Calculated properties

Task: estimate the PBE+D3 result for monoclinic In₂AlP₂As [Cm, no. 8].
Answer: calculated bandgap 0.7 eV

Q: What does DFT-PBEsol give for B2 FeCo [Pm3̄m, no. 221]?
A: The magnetic moment per atom is 2.2 μB/atom.
In the lab, it shows a saturation moment per atom of 2.35 μB (CuZn type, 0 K, ordered state).

Task: estimate the rSCAN result for the (010) surface of BeCd4Se2Te3 [Cm] (8.7 Å film).
Answer: calculated minimum direct energy gap 1.972 eV

Task: estimate the MACE-MPA-0 (machine-learned potential) result for monoclinic Ni₃Fe₂ [C2/m, no. 12] (remark: without LO-TO splitting).
Answer: highest optical phonon frequency at Γ 249 cm⁻¹

Q: What does MACE-MPA-0+D3(BJ) (machine-learned potential) give for a sheet of trigonal SnSSe [P3̄m1, no. 164] (1 layer thick)?
A: The ΔHf is -0.4 eV atom⁻¹.

Task: estimate the DFT-PBEsol result for the Be(S)× defect (site 1 of 3) in rhombohedral Be₄CdS₃Se₂ [R3m, no. 160] (40-atom host supercell).
Answer: largest local spin magnetic moment μ_spin 0.342 μB

Task: estimate the DFT-PBEsol result for a (101̄0)-oriented hexagonal NbTa₂N₃ surface [P6̄2m, no. 189] (9.0 Å slab).
Answer: surface energy σ 3.6 J/m²

Task: estimate the rVV10 result for the Sr(La) defect in tetragonal Pd₂LaGe₂ [I4/mmm, no. 139] (sublattice concentration 1/5).
Answer: DOS within ~0.4 eV of EF 0.599 states/eV per atom

Task: estimate the rev-vdW-DF2 result for GeBi2Se2Te2 [R3m].
Answer: volume 30 Å³/atom

Task: estimate the SevenNet-l3i5 (machine-learned potential) result for scheelite-type VYO₄.
Answer: volume 12 Å³/atom
Experimentally, VYO4 (I41/amd) has a volume of 13.28 Å³/atom (diffraction).

Q: What does DFT-PBEsol give for a (112̄0)-oriented trigonal ZnHgMgTe₃ surface [P3m1, no. 156] (6.7 Å slab)?
A: The ionisation energy is 5.2 eV.

Task: estimate the DFT-r2SCAN result for monoclinic In₄Ag₆AuNi [Cm, no. 8].
Answer: volume 18 Å³/atom

Task: estimate the DFT-r2SCAN result for the Ga(Pt) defect (4-fold site) in trigonal HgPt₂Se₃ [P3̄m1, no. 164] (sublattice concentration 1/12).
Answer: lattice constant a 7.440 Å, c 5.433 Å, average nearest-neighbor distance at the 4-coordinate dopant site 2.537 Å and volume change per atom 0.809 %

Task: estimate the rev-vdW-DF2 result for a sheet of GeIn2Te4 [R3m] (1 layer) (remark: doubtful).
Answer: work function φ 5.3 eV

Q: What does DFT-PBEsol give for Bi substituting for Si (next to 4 Si) in Sn2GeSi5 [R3m] (1 in 20)?
A: The substitution energy is 0.9 eV.

Q: What does DFT-PBE give for monoclinic Nb₂ScYO₈ [P2, no. 3] (remark: doubtful: it includes the strain energy of another functional's geometry)?
A: The ΔHf is -3.0 eV atom⁻¹.